DFT results

DFT-r2SCAN gives V6WAl [Amm2] a ρλ figure of merit along the worst transport axis of 15.8 ×10⁻¹⁶ Ω m² and a transport spin polarization Pt of 6 %. r²SCAN+rVV10 predicts that Cs4PbO4 [P2_1/c] has an O 2p PDOS per atom integrated over occupied states of 5.1 and a band center ε_2p − E_VBM of occupied O states of -0.72 eV. DFT-r2SCAN gives CoRh4Ga5 [P4/mmm] an electric field gradient (EFG) Vzz at cobalt nuclei of 0.79 ×10²¹ V/m², an electric field gradient asymmetry η at the cobalt nucleus of 0.00, an abs(CQ) for Co of 8.01 MHz and a highest Co NQR frequency of 1.72 MHz. r²SCAN+rVV10 gives C7H12ClO6P [P-1] a C 2p PDOS per atom integrated over occupied states of 2.7, a band center ε_2p − E_VBM of occupied C states of -5.12 eV, a H 1s PDOS per atom integrated over occupied states of 0.6, a band center ε_1s − E_VBM of occupied H states of -5.28 eV, a P 3p PDOS per atom integrated over occupied states of 1.9 and a band center ε_3p − E_VBM of occupied P states of -5.21 eV. r²SCAN+rVV10 shifted to the HSE06 gap gives C24H34O2S2 [P-1] a refractive index for 589 nm light polarised at an angle of 47° to the a-axis of 1.59, a refractive index n for 589 nm light polarised at 40° to the c axis of 1.82 and an index of refraction at 33° to the b-axis for a wavelength of 589 nm of 1.94. DFT-r2SCAN predicts that Sc4RuIr3 [I4/mmm] has a Fermi-level DOS including spin-orbit effects of 0.30 per eV per atom and a cohesive energy with SOC of 6.17 eV/atom. DFT-r2SCAN gives TiSnO4 [Cmmm] an average Bader charge of Ti of 2.40 e, an average Bader charge of Sn of 2.62 e and an average Bader charge of O of -1.25 e. DFT-r2SCAN predicts that LaGeSi [I-4m2] has a rigidity modulus of 16.7 GPa, a Young's modulus E of 46.5 GPa, a Poisson's ratio σ of 0.39, a density ρ of 5.77 g/cc, a K of 72.5 GPa and an elastic anisotropy (universal index) of 6.8. r²SCAN+rVV10 predicts that K2SmPuTe4 [P2/m] has an electron density-of-states effective mass of 14 m_e, a conduction-band effective DOS at 300 K of 1.4e+21 cm^-3, an energy distance to the next-lowest conduction band with the same spin orientation of 0.00 eV, a hole effective mass of 0.81 m_e, a valence-band density-of-states effective mass of 0.98 m_e and a hole effective density of states (Nv) at 300 K of 2.4e+19 cm^-3. DFT-r2SCAN predicts that alunite (KAl3(SO4)2(OH)6) has a cell volume per atom of 9.4 Å³/atom. In the lab, it shows a volume of 9.32 Å³/atom (diffraction). DFT-r2SCAN gives MgNbPt6 [P4/mmm] a real part of the dielectric function at 633 nm of 10 and a dielectric loss factor ε″ at 633 nm wavelength of 30. r²SCAN+rVV10 gives RbCaSb [P4/nmm] a B/G ratio of 2.00, a longitudinal elastic wave velocity (vl) of 3.17 km s⁻¹, a transverse elastic wave velocity vt of 1.74 km s⁻¹, an average elastic wave velocity vm of 1.94 km s⁻¹, a θ_Debye of 168 K and a minimum lattice thermal conductivity of 0.31 W/m-K. DFT-r2SCAN gives Cr3RhIr4 [I4/mmm] an average Bader charge of Cr of 1.00 e, an average Bader charge of Rh of -0.15 e and an average Bader charge of Ir of -0.71 e. DFT-r2SCAN predicts that CaFeNiAs2 [I-4m2] has an As 4p PDOS per atom integrated over occupied states of 4.1 and a centre of gravity of the occupied As 4p states with respect to the Fermi energy of -4.07 eV. DFT-r2SCAN gives SnVSe2 [P6_3/mmc] a Sn 5s PDOS per atom integrated over occupied states of 1.7, a centre of gravity of the occupied Sn 5s states with respect to the Fermi energy of -6.56 eV, a Sn 5p PDOS per atom integrated over occupied states of 2.1, a centre of gravity of the occupied Sn 5p states with respect to the Fermi energy of -3.22 eV, a V 3d PDOS per atom integrated over occupied states of 3.9 and a centre of gravity of the occupied V 3d states with respect to the Fermi energy of -2.11 eV. DFT-r2SCAN gives MoMnGaC [P6_3mc] a Mo magnetic moment of -0.13 Bohr magnetons, a Mn magnetic moment of 2.31 Bohr magnetons, a Ga magnetic moment of -0.06 Bohr magnetons and a C magnetic moment of -0.12 Bohr magnetons.